[hybrid DFT (HSE06)] MgCd(CN2)2 [R-3m]: V/N = 12.2 Å^3/atom
[r2SCAN+rVV10] GaGeAsTe [R3m]: V/N = 26.9 Å^3/atom
[HSEsol] ZrNbO3N [Pca21]: V/N = 10.5 Å^3/atom
[DFT (r2SCAN)] MnCd2In4Pb2 [Cmmm]: V/N = 25.6 Å^3/atom
[r2SCAN+rVV10] ScHfCAs [P63mc]: V/N = 16.0 Å^3/atom
[DFT (r2SCAN)] Cs2AgSbTe4 [Fddd]: V/N = 42.4 Å^3/atom
[hybrid DFT (HSE06)] Y3Mg3N5 [P63/mmc]: V/N = 13.6 Å^3/atom
[r2SCAN+rVV10] K3V5O14 [P-1]: V/N = 15.0 Å^3/atom [lab value: K3V5O14 (P31m): volume = 14.72 Å³/atom (100 K, diffraction)]
[r2SCAN+rVV10] Ba2AuAs [Cmcm]: V/N = 36.4 Å^3/atom
[r2SCAN0] Y2ZrO5 [Cmcm]: V/N = 15.4 Å^3/atom
[DFT (r2SCAN)] NaMo6S8 [R-3]: V/N = 18.6 Å^3/atom
[HSEsol] LiThAgAs2 [P3m1]: V/N = 21.8 Å^3/atom
[DFT (r2SCAN)] ReRu3Si4 [Im-3m]: V/N = 12.5 Å^3/atom
[hybrid DFT (HSE06)] Sr2Cu7O9 [P2/m]: V/N = 13.5 Å^3/atom
[DFT (r2SCAN)] LiMgMn2GeAs [P4/nmm]: V/N = 17.8 Å^3/atom
[HSEsol] zinc-blende aluminum arsenide: V/N = 22.6 Å^3/atom [lab value: volume = 22.67 Å³/atom (diffraction)]
[r2SCANh] LiZnAlP2 [I212121]: V/N = 17.5 Å^3/atom
[r2SCAN+U] Cu5MgO8 [I-4m2]: V/N = 10.1 Å^3/atom
[r2SCAN+rVV10] NaPrSnSeS2 [P3m1]: V/N = 25.9 Å^3/atom
[DFT (r2SCAN)] NaLiTlSb [P4/nmm]: V/N = 24.4 Å^3/atom
[DFT (r2SCAN)] ZrPd5Si [P4/mmm]: V/N = 15.7 Å^3/atom
[DFT (r2SCAN)] FeCo6Si3 [P21/m]: V/N = 10.7 Å^3/atom
[r2SCAN+U] CsCrVO3F3 [Pnma]: V/N = 14.3 Å^3/atom
[DFT (r2SCAN)] HfZr2Pd [P4/nmm]: V/N = 20.5 Å^3/atom
[r2SCAN+D4] Ge8Te7Se [R3m]: V/N = 27.5 Å^3/atom
[DFT (r2SCAN)] Li2Ti2CoIrSi2 [I-42d]: V/N = 12.4 Å^3/atom
[DFT (r2SCAN)] ScNi [Pm-3m]: V/N = 15.6 Å^3/atom [lab value: volume = 15.94 Å³/atom (diffraction)]
[DFT (PBEsol)] LaThSe2 [P4/mmm]: V/N = 26.1 Å^3/atom
[DFT (r2SCAN)] LiNbZn6 [Fm-3m]: V/N = 14.9 Å^3/atom
[DFT (r2SCAN)] KBeHCl2 [Pnma]: V/N = 23.2 Å^3/atom
[DFT (r2SCAN)] indium(III) bromide [P-3]: V/N = 31.5 Å^3/atom [lab value: InBr3 (C2/m): volume = 30.33 Å³/atom (diffraction)]
[DFT (r2SCAN)] In6Ga [Pbcm]: V/N = 25.4 Å^3/atom